Simulation summary

When TiNiSi-type YPdAl(010) is calculated with RPA, on RPBE's structures, the adsorption energy of CO in the RPA is -1.45 eV.
We ran DFT-r2SCAN on Cd₁₅Zn₁₆AlPTe₃₁ (space group Cm, #8) and found that its bulk modulus is 45 GPa.
When LiYMgSe₃ (lithium yttrium magnesium selenide) (space group C2/m, #12) is calculated with r2SCAN+rVV10, the formation energy is -1.79 eV per atom.
When neutral V_N in Sr₃BN₃ (space group P4/mmm, #123) is calculated with DFT-r2SCAN, the change of the net moment by a vacancy is 0.00 μB.
We ran DFT-r2SCAN on the (0001) surface of CH (space group P-3m1) and found that its surface energy is 0.03 J/m².
When MgNb₂O₆ (magnesium niobium oxide) (space group P-31m, #162) is calculated with DFT-HSE06, the calculated least direct gap is 4.72 eV and the calculated band gap with spin-orbit coupling is 4.58 eV. In experiments on MgNb2O6 (Pbcn), the optical gap is 4.2 eV (single crystal, 15 K, optical absorption edge).
We ran DFT-r2SCAN on Li3BN2 (space group P21/c) and found that its bulk modulus is 65 GPa.
When Ga₂Cr₁₁S₁₆ (gallium chromium sulfide) (space group C2/m, #12) is calculated with DFT-r2SCAN, the calculated band gap is 0.00 eV.
When the (001) facet of Pt₆B (platinum boride) (space group C2/c, #15) is calculated with DFT-r2SCAN, the work function is 5.69 eV.
When MgCd₄O₅ (magnesium cadmium oxide) (space group I-4, #82) is calculated with DFT-HSE06 (remark: or more), the least vertical distance from the electrons' band to the next, near its edge, in HSE06 is 3 eV and the least vertical distance from the electrons' band to the next, near its edge, in HSE06, up to 5 eV is 5.00 eV.
We ran DFT-r2SCAN on the V-Rh compound VRh₃ (space group Pm-3m, #221) and found that its magnetic moment is 0.00 μB per atom.
When CaY₃CuAu₃Si₄ (space group Cmcm, #63) is calculated with DFT-r2SCAN, the formation energy is -0.76 eV per atom.
When RhVO₄ (rhodium vanadium oxide) (space group Cmcm, #63) is calculated with r2SCAN+U, the formation energy is -1.78 eV per atom.
When Sr₂CeZrO₆ (strontium cerium zirconium oxide) (space group R3, #146) is calculated with DFT-r2SCAN, the bulk modulus is 111 GPa.
We ran r2SCAN+rVV10 on Ge2Te3 (space group P-31m) and found that its formation energy is -0.03 eV per atom.
We ran DFT-PBEsol on the Sc-Ni-Cu compound Sc₂Ni₂Cu₅ (space group C2/m, #12) and found that its formation energy is -0.31 eV per atom.